Simulation summary

When INTa (Pmmn, no. 59) is calculated with r²SCAN+rVV10, the formation energy is -0.94 eV per atom.
We ran r²SCAN+rVV10 on BeNSSc (P63mc, no. 186) and found that its formation energy is -1.69 eV per atom.
We ran r²SCAN+U on F8Fe3Ni (P-3m1, no. 164) and found that its formation energy is -2.40 eV per atom.
We ran PBE on Be4F6O (F-43m, no. 216) and found that its formation energy is -3.08 eV per atom.
When Cs2MoO4 (Pnma) is measured, the formation enthalpy is -1514 kJ/mol (298.15 K, solution calorimetry). We ran HSE06 on alpha-caesium molybdate (Pnma, no. 62) and found that its formation energy is -2.12 eV per atom.
When Br6Cu2Sn (Cm, no. 8) is calculated with r²SCAN+rVV10, the formation energy is -0.55 eV per atom.
When MgCr2O7 (magnesium dichromate) (Pm, no. 6) is calculated with PBE, the formation energy is -1.93 eV per atom.
When NiO6Pt3 (Cmmm, no. 65) is calculated with r²SCAN+U, the formation energy is -0.82 eV per atom.
When Cs2AgPdBr5 (P4/mmm) is calculated with r²SCAN+rVV10, the formation energy is -1.18 eV per atom.
We ran r²SCAN+rVV10 on SnTe3Tl4 (I4/mcm, no. 140) and found that its formation energy is -0.33 eV per atom.
We ran PBE on Ir4Os4Pt3Ta5 (P-42m, no. 111) and found that its formation energy is -0.47 eV per atom.
In the lab, SnO2 (P42/mnm) shows a formation enthalpy of -138.8 kcal/mol (rutile). We ran r²SCAN+rVV10 on rutile SnO2 (P42/mnm) and found that its formation energy is -1.95 eV per atom.